How well do first-principles methods describe NdTaO4 (I41/a)?

Volume
- calculated, DFT (r2SCAN): 13.51 Å³/atom
- experiment: 13.81 Å³/atom (diffraction)